Q: What does PBE give for sphalerite ZnSe (+3% equibiaxial strain in (001), other strain components zero) (remark: without LO-TO splitting)?
A: The highest zone-center phonon is 181 cm⁻¹.
Measurements on unstrained ZnSe (zincblende, F-43m) find a highest zone-centre phonon of 207 cm⁻¹ (Raman scattering).

Task: estimate the PBEsol result for orthorhombic AgCuAl2 (No. 47) (keeping the AgCuIn2 lattice).
Answer: mean distance to the nearest neighbour 2.852 Å and mean distance from the Al site to its 11 nearest neighbours 2.925 Å

Task: estimate the PBEsol result for orthorhombic BaSrHf2O6 (No. 65) (-1.5% strain applied along the [100] axis).
Answer: longest distance from Ba to its first shell of neighbours 3.131 Å and mean transverse strain 0.272 %

Q: What does GW (G0W0@LDA) give for cubic perovskite BaTiO3 (+0.75% (110) biaxial strain)?
A: The calculated smallest direct gap is 3.188 eV.
Experimentally, unstrained BaTiO3 (Pm-3m) has a band gap of 3.41 eV (thermal gap from high-temperature equilibrium conductivity (above 600 C), conductivity minimum vs PO2).

Q: What does SCAN give for cubic MnCo (No. 221) (+1.5% (111) biaxial strain)?
A: The density of states within about 0.2 eV of the Fermi level is 0.809 states/eV per atom, the mean Fermi velocity is 3.388 10⁵ m/s, the spin polarisation near the Fermi level is 71.14 %, the largest spin moment on one atom is 3.100 μB, the energy relative to the unstrained cell is 7.150 meV/atom and the mean in-plane stress, positive in tension is 6.308 GPa.

Task: estimate the PBE result for MgCr4O8 (F-43m) (spins alternating (001) planes) (remark: doubtful).
Answer: density of states within about 0.4 eV of the Fermi level 0.631 states/eV per atom

Q: What does r2SCAN+rVV10 give for orthorhombic TiMo2Co2Si3 (No. 63) (P = 2 GPa)?
A: The density of states within about 0.4 eV of the Fermi level is 0.415 states/eV per atom.

Task: estimate the r2SCAN result for monoclinic NaHSeO4 (No. 14) (-1.2% strain applied along the [001] axis).
Answer: lattice constant a 5.263 Å, lattice constant b 7.931 Å, lattice constant c 9.171 Å, density 3.111 g/cm³, mean distance to the nearest neighbour 1.554 Å and shortest distance from O to its first shell of neighbours 1.009 Å
As measured, NaHSeO4 (P21/c) has a = 5.295, b = 7.873 Å (diffraction structure determination, on the paper's own axes).

Q: What does GFN1-xTB (tight binding) give for tetragonal SnGe3 (No. 115) (-1% (100) biaxial strain) (remark: without LO-TO splitting)?
A: The highest zone-center phonon is 235 cm⁻¹.

Task: estimate the WC result for trigonal SrGe2 (No. 164).
Answer: volume 25 Å³ per atom
Measurements on it find a volume of 25.11 Å³/atom (diffraction).

Q: What does r2SCAN give for orthorhombic Pd2InBi (No. 31) (keeping the Pd2InSb lattice)?
A: The mean distance to the nearest neighbour is 2.687 Å and the mean distance from the Bi site to its 6 nearest neighbours is 2.791 Å.

Task: estimate the GFN1-xTB (tight binding) result for tetragonal InGa5Sc2N8 (No. 111).
Answer: shear modulus (Hill average) 40.26 GPa, Young's modulus (Hill average) 106.2 GPa, elastic constant C11 144.7 GPa, elastic constant C12 81.32 GPa, elastic constant C13 72.85 GPa and elastic constant C33 135.1 GPa